Experiment gives TiO2 (anatase, I41/amd) a hole mass of 0.8 m_e. Within DFT-r2SCAN, TiO₂-B is found to have a hole mass (harmonic mean over directions) of 3.572 m_e.

In the lab, NiAl (Pm-3m) shows a volume of 11.96 Å³/atom (diffraction). B2 NiAl (Pm-3m) was studied in CHGNet 0.3.0 (machine-learned potential), where its volume equals 12.0 Å³ per atom.